First-principles data

ScTiN₂ (P4/mmm), at 10 gigapascals by PET-OMat-S (machine-learned potential) -> volume 10.1 Å^3/atom
Fe₂Co₄InPb (R-3m) by PBE -> volume 13.8 Å^3/atom
WSeTe (P-6m2), -0.75% biaxial strain parallel to (0001) by r2SCAN+D3(BJ) -> volume 22.6 Å^3/atom
SrPbHf₂O₆ (P4/nbm) by MACE-MPA-0 (machine-learned potential) -> volume 14.1 Å^3/atom
Pd5SiSn (R3m) by PET-MAD-S 1.6 (machine-learned potential) -> volume 16.6 Å^3/atom
MgGe₂SnTe₅ (P3m1), under uniaxial strain of -1.5% in the [0001] direction by rev-vdW-DF2 -> volume 28.4 Å^3/atom
Pb3HfTi2O9 (P-3m1) by vdW-DF-cx -> volume 12.8 Å^3/atom
MgSiO3 (R3c) by MACE-MPA-0 (machine-learned potential) -> volume 8.7 Å^3/atom [experiment: MgSiO3 (Pbca): volume = 10.39 Å³/atom (diffraction)]
tetragonal scheelite bismuth vanadium tetraoxide, under uniaxial strain of +1.5% in the [110] direction by SevenNet-l3i5 (machine-learned potential) -> volume 13.2 Å^3/atom [experiment: unstrained BiVO4 (Pbcn): volume = 13.51 Å³/atom (diffraction)]
PbCaZr₂O₆ (Cmmm) by r2SCAN -> volume 13.7 Å^3/atom
Ti2S3Se (P3m1) by GFN1-xTB (tight binding) (remark: doubtful: it relaxed to a cell whose proportions differ from the given one's by over 8%) -> volume 17.5 Å^3/atom
rutile vanadium(IV) oxide (P4₂/mnm) by CHGNet 0.3.0 (machine-learned potential) (remark: doubtful: it relaxed to a cell whose proportions differ from the given one's by over 8%) -> volume 10.3 Å^3/atom [experiment: volume = 9.77 Å³/atom (diffraction)]
ZnSiN2 (P-6m2), at 6 GPa by PBE+D3(BJ) -> volume 10.9 Å^3/atom
NiCuAl₄ (Cmmm) by PBE -> volume 15.8 Å^3/atom
ordered GeS₀.₅Se₀.₅ (R-3m) by PET-MAD-S 1.6 (machine-learned potential) -> volume 21.2 Å^3/atom
Ge₄WSnO₈ (P2/m) by MACE-MPA-0 (machine-learned potential) (remark: doubtful: it relaxed to a cell whose proportions differ from the given one's by over 8%) -> volume 15.5 Å^3/atom
PtAu (Pm-3m) by r2SCAN -> volume 16.4 Å^3/atom
TaW (Cmmm), +1.2% biaxial strain parallel to (001) by PBEsol -> volume 16.7 Å^3/atom
MnFeAs (P-62m) by r2SCAN -> volume 13.1 Å^3/atom [experiment: volume = 13.38 Å³/atom (diffraction)]
HfV₃O₈ (Immm) by PET-OMat-S (machine-learned potential) -> volume 10.9 Å^3/atom
ThMg₂ (Fd-3m) by PET-OMat-S (machine-learned potential) -> volume 26.1 Å^3/atom [experiment: volume = 26.23 Å³/atom (diffraction)]
HgMnS₂ (Cm), -2.4% biaxial strain parallel to (001) by PBE -> volume 23.2 Å^3/atom
RuNi (R-3m) by PET-OMat-S (machine-learned potential) -> volume 12.5 Å^3/atom
Li₂TaNbO₆ (I4mm), -0.75% biaxial strain parallel to (001) by PET-OMat-S+D3(BJ) (machine-learned potential) -> volume 12.6 Å^3/atom